{"compound": "tetragonal manganese(IV) oxide", "space_group": "P4_2nm", "method": "PET-OMat-S (machine-learned potential)", "average volume per atom [Å^3/atom]": 10, "measured": "MnO2 (P42/mnm): volume 9.30 Å³/atom (diffraction)"}
{"compound": "TaNbMo2Ir4Si4", "space_group": "Pm", "system": "-2.4% biaxial strain in the (001) plane, other dimensions held", "method": "GGA-PBEsol", "calculated electronic band gap [eV]": 0.0}
{"compound": "rhombohedral Zr2NO", "space_group": "R-3m", "system": "at a pressure of 10 GPa", "method": "GGA-PBEsol", "average volume per atom [Å^3/atom]": 11}
{"compound": "SnS", "space_group": "Pnma", "system": "-1% uniaxial strain along [001]", "method": "GGA-PBEsol", "remark": "without LO-TO splitting", "ω_max(Γ) [1/cm]": 275}